PBE+D3(BJ) gives hawleyite (cadmium sulfide) a volume of 25.3 Å³/atom. As measured, it has a volume of 24.81 Å³/atom (diffraction).
PET-OMat-S+D3(BJ) (machine-learned potential) predicts that rhombohedral Al₃InN₄ (space group #166) (under 20 GPa pressure) has a volume of 8.6 Å³/atom.
PBE predicts that hexagonal Mg₁₄AlSb (space group #187) ((101̄0) in-plane biaxial strain of -2.4%) has a volume of 21.9 Å³/atom.
PBE gives orthorhombic WMo (space group #65) a volume of 15.9 Å³/atom.
r2SCAN gives TiHf2NbC4 (space group C2/m) (-1.6% biaxial strain in the (100) plane) a volume of 11.3 Å³/atom.
PBEsol predicts that Bi2TiCoO6 (space group Fm-3m) has a volume of 11.2 Å³/atom.
PET-OMAD-S (machine-learned potential) gives trigonal Mo₃O (space group #163) a volume of 13.0 Å³/atom.
PBE predicts that rhombohedral CdZnTe₂ (space group #166) has a volume of 26.4 Å³/atom.
r2SCAN gives cubic barium titanate a volume of 12.7 Å³/atom. Experimentally, it has a volume of 12.89 Å³/atom (diffraction).
rSCAN gives Ag2Ni3Sn2 (space group C2/m) (+0.75% uniaxial strain along [010]) a volume of 17.0 Å³/atom.
LDA predicts that InBAl2As4 (space group Pm) (-2.4% uniaxial strain along [100]) has a volume of 20.7 Å³/atom.
LDA gives rhombohedral ScSb₃Se₂Te₄ (space group #160) a volume of 28.7 Å³/atom.
PBEsol predicts that benitoite (BaTiSi₃O₉) ((101̄0) in-plane biaxial strain of -0.5%) has a volume of 13.4 Å³/atom. When unstrained BaTiSi3O9 (P-6c2) is measured, the volume is 13.31 Å³/atom (diffraction).
PBEsol+D3(BJ) gives alpha-LiAlO2 (space group R-3m) (+1.5% biaxial strain in the (0001) plane) a volume of 8.2 Å³/atom. Measurements on unstrained LiAlO2 (P41212) find a volume of 10.43 Å³/atom (345 K, diffraction).
r2SCAN predicts that 4H-silicon carbide (under uniaxial strain of +1% in the [0001] direction) has a volume of 10.4 Å³/atom. Measurements on unstrained SiC (R3m) find a volume of 10.33 Å³/atom (diffraction).
LDA gives alpha-tin ((001) in-plane biaxial strain of -0.75%) a volume of 34.1 Å³/atom. When unstrained Sn (Fd-3m) is measured, the volume is 34.19 Å³/atom (diffraction).
rSCAN gives hexagonal V₂NbN₃ (space group #174) a volume of 10.0 Å³/atom.
LDA predicts that half-Heusler hafnium nickel tin (space group #216) (under uniaxial strain of -1.5% in the [111] direction) has a volume of 17.8 Å³/atom. Experimentally, unstrained HfNiSn (F-43m) has a volume of 18.76 Å³/atom (diffraction).
PBEsol predicts that Nb6AlSiC4 (space group P-6m2) has a volume of 13.0 Å³/atom.
MACE-MPA-0 (machine-learned potential) gives orthorhombic ZrTa₃Si₄ (space group #25) (remark: doubtful: it relaxed to a cell whose proportions differ from the given one's by over 8%) a volume of 16.3 Å³/atom.
SevenNet-l3i5 (machine-learned potential) predicts that trigonal TaWAl₁₀ (space group #149) (under uniaxial strain of +1.2% in the [112̄0] direction) has a volume of 15.8 Å³/atom.
PBE+D3(BJ) predicts that hexagonal FeTaP₂I₂ (space group #187) ((0001) in-plane biaxial strain of +1.6%) has a volume of 21.0 Å³/atom.
PET-OMat-S (machine-learned potential) gives rhombohedral Si₆C (space group #160) (under uniaxial strain of -2.25% in the [112̄0] direction) a volume of 17.2 Å³/atom.
PET-OMat-S+D3(BJ) (machine-learned potential) gives CdZnO2 (space group P3m1) (-0.75% biaxial strain in the (0001) plane) a volume of 14.2 Å³/atom.